crystal	space group	system	functional	result	observed
Ge5C3	Pmm2	-	DFT (PBEsol)	formation energy 0.5 eV/atom	-
K2NaAlF6	Fm-3m	(111) biaxial strain, ε∥ = +2%, ε⊥ = 0	DFT (PBE)	energy relative to the unstrained cell 3.495 meV/atom; mean in-plane stress, positive in tension 1.835 GPa	-
ordered Sn0.75Si0.25	P-4m2	(100) biaxial strain, ε∥ = -4.5%, ε⊥ = 0	PBE0	calculated band gap 0.5 eV	-
ordered Cd0.2Hg0.8S	I-4m2	-	SCAN	calculated band gap 0.0 eV	-
Li2PdP2O7	Imma	+1.5% uniaxial strain along [100]	DFT (PBE)	volume 13 Å³/atom	unstrained Li2PdP2O7 (Imma): volume = 11.42 Å³/atom (diffraction)
HfVO4	R-3m	-	MACE-MPA-0 (machine-learned potential)	shear modulus (Hill average) 89.27 GPa; Young's modulus (Hill average) 240.3 GPa; elastic constant C11 390.6 GPa; elastic constant C12 188.5 GPa; elastic constant C13 214.0 GPa; elastic constant C33 330.4 GPa	-
MgCdZn4O6	Cm	-	mBJ	hole mass (harmonic mean over directions) 1.159 m_e	-
Sr2ScBiO6	C2/c	-	DFT (PBEsol)	mean electron effective mass 0.54 m_e	-